Compound & Symmetry & System & Theory & Remark & Result & experimental value \\
\hline
hcp Mg & P63/mmc & -1.2% uniaxial strain along [11-20] & CHGNet 0.3.0 (machine-learned potential) & - & volume 22.8 Å³ per atom & unstrained Mg (P63/mmc): volume 23.79 Å³/atom (diffraction) \\
monoclinic RhAl$_{2}$ & #12 & - & DFT-r2SCAN & - & density 6.043 g/cm³; mean distance to the nearest neighbour 2.579 Å; lattice constant a 8.769 Å; lattice constant b 2.877 Å; lattice constant c 7.348 Å; β of the conventional cell 111.6 ° & - \\
stannite-type InMn$_{2}$CuSe$_{4}$ & #121 & - & B3LYP & - & calculated smallest direct gap 2.087 eV; largest spin moment on one atom 4.474 μB & - \\
trigonal GaBP$_{2}$ & #156 & - & DFT-PBEsol & - & volume 15.6 Å³ per atom & - \\
tetragonal Ga$_{4}$NSb$_{2}$As & #121 & - & WC & doubtful: it includes the strain energy of another functional's geometry & formation energy -0.07 eV per atom & - \\
HP-bismuth(III) oxide & - & ε$_{biax}$ = +1.6% in the (10-10) plane & DFT-PBEsol & - & energy relative to the unstrained cell 2.406 meV/atom; mean in-plane stress, positive in tension 1.494 GPa & - \\
monoclinic NbTaLu$_{2}$O$_{8}$ & #3 & - & DFT-r2SCAN & - & density 8.801 g/cm³; mean distance to the nearest neighbour 1.963 Å; lattice constant a 5.055 Å; lattice constant b 5.384 Å; lattice constant c 5.239 Å; β of the conventional cell 95.84 ° & - \\
monoclinic K$_{3}$CsFr$_{2}$I$_{6}$ & #12 & - & r2SCAN+D4+SOC & - & calculated band gap 3.95 eV & - \\